DFT results

Q: What does r2SCAN+rVV10 give for triclinic La2SbO5 in P-1?
A: The volume is 15.6 Å³ per atom.

Q: What does DFT (PBEsol) give for orthorhombic ScFeAl in Imma?
A: The density is 4.62 g/cm³, the energy above competing phases is 12 meV/atom and the states at Fermi level is 0.86 per eV per atom.

Q: What does r2SCAN+rVV10 give for Mn3ZrS5 in C2/m?
A: The largest atomic moment is 4.27 μB, the magnetisation is 0.00 T and the lead of parallel spins over the best other order is -92 meV per magnetic atom.

In the lab, Bi2O3 (P-421c) shows a volume of 16.91 Å³/atom (diffraction).
Task: estimate the DFT (r2SCAN) result for orthorhombic Bi2O3 in Cmc21.
Answer: volume 19.1 Å³ per atom

Q: What does DFT (r2SCAN) give for monoclinic MgScTi3V3N8 in Cm?
A: The lowest optical vibration at Γ is 174 cm⁻¹ and the highest vibration at Γ, without the longitudinal shift is 648 cm⁻¹.

Task: estimate the DFT (r2SCAN) result for cubic Zn3MnVN4 in P-43m.
Answer: formation energy -0.19 eV per atom

Task: estimate the DFT (r2SCAN) result for BaZrWN4 in P1.
Answer: magnetic moment 0.00 μB per atom

Task: estimate the DFT (r2SCAN) result for tetragonal InVO4 in I41/a.
Answer: formation energy -2.24 eV per atom

Task: estimate the DFT (r2SCAN) result for orthorhombic CaCuVOF6 in Ima2.
Answer: theoretical band gap 0.00 eV

Q: What does LDA+U give for triclinic CuFeO(OH)2F in P1?
A: The twist of the spin spiral, by the generalised Bloch theorem is 332 ° per nm.

Task: estimate the r2SCAN+rVV10 result for triclinic SO in P-1.
Answer: formation energy -0.79 eV per atom

Q: What does r2SCAN+rVV10 give for triclinic HgZn2In4Se9 in P1?
A: The volume is 27.0 Å³ per atom.

Q: What does r2SCAN+rVV10 give for orthorhombic SrPtAs2O5 in Pnma?
A: The magnetic moment is 0.00 μB per atom.

Task: estimate the DD-r2SCANH with spin-orbit coupling result for hexagonal BaCO3 in P-62m.
Answer: excess of the least direct gap over the band gap by DD-r2SCANH 0.05 eV

Q: What does DFT (r2SCAN) give for SrPrInSnO6 in Pc?
A: The formation energy is -2.62 eV per atom.

Q: What does r2SCAN+U+rVV10 give for monoclinic NiMo2Cl8 in C2/m?
A: The volume is 23.0 Å³ per atom.

Q: What does DFT (r2SCAN) give for tetragonal W5AuBi in I4/mmm?
A: The volume is 18.6 Å³ per atom.

Q: What does DFT (r2SCAN) give for the hexagonal CsZr3F13 (10-12) surface in P63mc (remark: perhaps lowered by a distortion)?
A: The surface energy is 0.37 J/m².

Task: estimate the r2SCAN+rVV10 result for monoclinic Tl2Hg3Cd5Te9 in Cm.
Answer: bulk modulus 38 GPa

Task: estimate the r2SCAN+U+rVV10 result for CrSnSeO4 in P1.
Answer: volume 14.2 Å³ per atom

Q: What does DFT (r2SCAN) give for orthorhombic ZnAl2GeN4 in Pmn21?
A: The volume is 10.9 Å³ per atom.

Q: What does DFT (r2SCAN) give for rhombohedral Mn4Co in R-3m?
A: The magnetic moment is 0.00 μB per atom.

Q: What does DFT (r2SCAN) give for the orthorhombic TaIrSi (111) surface in Pnma?
A: The work function is 4.57 eV.

Task: estimate the DFT (r2SCAN) result for Mg2InC in P21/m.
Answer: formation energy -0.04 eV per atom